Simulation summary

Calculations on CoOsP (Pnma) with r²SCAN yield a largest local moment of 1.04 μ_B, a saturation magnetisation μ_0M_s of 0.52 T, a magnitude of the spin polarisation of the Fermi-level density of states of 44 % and a ferromagnetic stabilization energy relative to the lowest competing magnetic order of 65 meV per magnetic atom.
When FeOF (tetragonal, P42/mnm) is measured, the ordered moment is 4.8 μB (for Fe, neutron diffraction). With r²SCAN+U, we obtain for FeOF (Pmc21) a largest local moment of 3.91 μ_B, a saturation magnetisation μ_0M_s of 0.00 T and a ferromagnetic stabilization energy relative to the lowest competing magnetic order of -187 meV per magnetic atom.
With r²SCAN+U, we obtain for Mg32CrV7O40 (P4/m) (remark: the magnetic order is undecided) a largest local moment of 3.13 μ_B, a saturation magnetisation μ_0M_s of 0.02 T and a ferromagnetic stabilization energy relative to the lowest competing magnetic order of -39 meV per magnetic atom.
With r²SCAN, we obtain for Ni4N (Pm-3m) (remark: the magnetic order is undecided) a largest local moment of 1.00 μ_B, a saturation magnetisation μ_0M_s of 0.19 T, a magnitude of the spin polarisation of the Fermi-level density of states of 42 % and a ferromagnetic stabilization energy relative to the lowest competing magnetic order of -21 meV per magnetic atom.
As measured, Li2NiMn3O8 (P4332) has an ordered moment of 2.8 μB (cation-ordered cubic spinel, for Mn, 5 K, neutron powder diffraction) and a saturation moment per atom of 0.4571 μB (cation-ordered cubic spinel, powder, 2 K, VSM magnetization isotherm). With r²SCAN, we obtain for ordered spinel Li2NiMn3O8 a largest local moment of 2.50 μ_B, a saturation magnetisation μ_0M_s of 0.60 T and a ferromagnetic stabilization energy relative to the lowest competing magnetic order of -35 meV per magnetic atom.
Calculations on CuVO2(OH)2 (C2/c) with r²SCAN+rVV10 yield a largest local moment of 0.59 μ_B, a saturation magnetisation μ_0M_s of 0.00 T and a magnitude of the spin polarisation of the Fermi-level density of states of 0.00 %.
Calculations on GdBi3O6 (C2/c) with r²SCAN yield a largest local moment of 6.86 μ_B, a saturation magnetisation μ_0M_s of 0.00 T and a ferromagnetic stabilization energy relative to the lowest competing magnetic order of -1 meV per magnetic atom.
With r²SCAN+rVV10, we obtain for NiAs-type VTe (P63/mmc) a largest local moment of 2.51 μ_B, a saturation magnetisation μ_0M_s of 0.00 T and a ferromagnetic stabilization energy relative to the lowest competing magnetic order of -164 meV per magnetic atom.
Calculations on Zr2TcFe (Fm-3m) with r²SCAN yield a largest local moment of 1.05 μ_B, a saturation magnetisation μ_0M_s of 0.00 T, a magnitude of the spin polarisation of the Fermi-level density of states of 0.00 % and a ferromagnetic stabilization energy relative to the lowest competing magnetic order of -28.6 meV per magnetic atom.
With r²SCAN, we obtain for KBa2CoN3 (P21/m) a largest local moment of 1.38 μ_B, a saturation magnetisation μ_0M_s of 0.00 T, a magnitude of the spin polarisation of the Fermi-level density of states of 0.00 % and a ferromagnetic stabilization energy relative to the lowest competing magnetic order of -47.2 meV per magnetic atom.
Calculations on Sc4CoNi4Si (P4/m) with r²SCAN yield a largest local moment of 1.34 μ_B, a saturation magnetisation μ_0M_s of 0.06 T, a magnitude of the spin polarisation of the Fermi-level density of states of 11 % and a ferromagnetic stabilization energy relative to the lowest competing magnetic order of 9.9 meV per magnetic atom.
Calculations on inverse spinel NiAl2O4 (P4122) with r²SCAN+U yield a largest local moment of 1.68 μ_B, a saturation magnetisation μ_0M_s of 0.00 T and a ferromagnetic stabilization energy relative to the lowest competing magnetic order of -3 meV per magnetic atom.
With r²SCAN+rVV10, we obtain for Cs2Sr7 (P-3m1) a largest local moment of 0.16 μ_B, a saturation magnetisation μ_0M_s of 0.02 T and a magnitude of the spin polarisation of the Fermi-level density of states of 6 %.
Calculations on La5Ni2PtGa2Si3BrF (R3m) with r²SCAN+rVV10 (remark: the magnetic order is undecided) yield a largest local moment of 0.13 μ_B, a saturation magnetisation μ_0M_s of 0.01 T, a magnitude of the spin polarisation of the Fermi-level density of states of 22 % and a ferromagnetic stabilization energy relative to the lowest competing magnetic order of 3.5 meV per magnetic atom.
With r²SCAN+rVV10, we obtain for Hg11Te12 (Pmm2) a largest local moment of 0.25 μ_B, a saturation magnetisation μ_0M_s of 0.00 T, a magnitude of the spin polarisation of the Fermi-level density of states of 0.00 % and a ferromagnetic stabilization energy relative to the lowest competing magnetic order of -8 meV per magnetic atom.
With r²SCAN+U, we obtain for LiTl2CeF6 (Fm-3m) (remark: the magnetic order is undecided) a largest local moment of 0.92 μ_B, a saturation magnetisation μ_0M_s of 0.07 T and a ferromagnetic stabilization energy relative to the lowest competing magnetic order of 0.0 meV per magnetic atom.